Compound & Space group & Functional & Cell volume per atom [Å^3/atom] & experiment \\
\hline
Fe4WNb & P63mc & r²SCAN & 13.4 & - \\
Ag3HSe2O8 & P1 & r²SCAN & 13.7 & - \\
Co2Al2Si & P-4c2 & r²SCAN & 12.4 & - \\
Ag3V4Ba3 & Cmmm & r²SCAN & 27.2 & - \\
Cs2ErGaBr6 & P21/c & r2SCAN+rVV10 & 36.8 & - \\
VO & Pmmn & r2SCAN+U & 10.0 & VO (Fm-3m): volume = 8.74 Å³/atom (diffraction) \\
Ir3O5 & Pmn21 & r²SCAN & 10.9 & - \\
NbLaO4 & P21/c & r2SCANh & 13.7 & NbLaO4 (C2/c): volume = 13.85 Å³/atom (diffraction) \\
LaCu2Au4 & Pc & r²SCAN & 18.4 & - \\
Sr6O14 & C2/m & r2SCAN+rVV10 & 13.9 & - \\
YMnO5B & P3c1 & r2SCAN+U & 10.9 & - \\
ZnGeC & P1 & r²SCAN & 16.4 & - \\
MgScN & P42/mmc & r²SCAN & 15.1 & - \\
LiAlHO & P3 & r2SCAN+rVV10 & 9.1 & - \\
InRuCaGe2 & Pnma & r²SCAN & 20.7 & - \\
Ba3SrCu2Se4 & P1 & r²SCAN & 30.2 & - \\